* wurtzite BeO [P6₃mc]: r2SCAN0 calculated band gap 10.8 eV [observed: band gap = 10.6 eV (wurtzite)]
* YIn₂Cu₃O₆ [C2/m]: r²SCAN average electron effective mass 0.61 m_e
* TaNb2HfN4 [Pmm2], on the lattice of TaNb2VN4: r²SCAN intrinsic resistivity at 300 K 23 μΩ-cm
* HfZrZnIn [I4/mmm]: HSE min. optical phonon freq. at Γ (imag. as negative) 71.63 cm-1